With r2SCAN+rVV10, we obtain for Ga4PAs3 in Amm2 (biaxial ε∥ = +1.5%, (001) plane) a calculated band gap of 1.1 eV. In the lab, Ga4PAs3 (alloy, F-43m) shows a band gap of 1.72 eV (film, photoluminescence). Calculations on Heusler Ni2MnIn (biaxial ε∥ = -0.8%, (001) plane) with optB86b-vdW yield a calculated band gap of 0.0 eV. Calculations on NaLiSbNbS6 in R3 (+3% uniaxial strain along [0001]) with PBE yield a calculated band gap of 0.6 eV. With LDA, we obtain for scheelite-type sodium pertechnetate a calculated band gap of 2.5 eV. With GW (G₀W₀@PBE), we obtain for AlBN2 in P3m1 (external pressure of 16 GPa) a calculated band gap of 5.5 eV. With PBE0@PBE, we obtain for Mg2SnGeO6 in R3 a calculated band gap of 5.3 eV. With HSEsol, we obtain for rock salt silver(I) chloride a calculated band gap of 2.3 eV. Measurements on AgCl (Fm-3m) find a band gap of 3.0 eV. Calculations on Rb2PtC2 in P-3m1 with LAK yield a calculated band gap of 1.3 eV.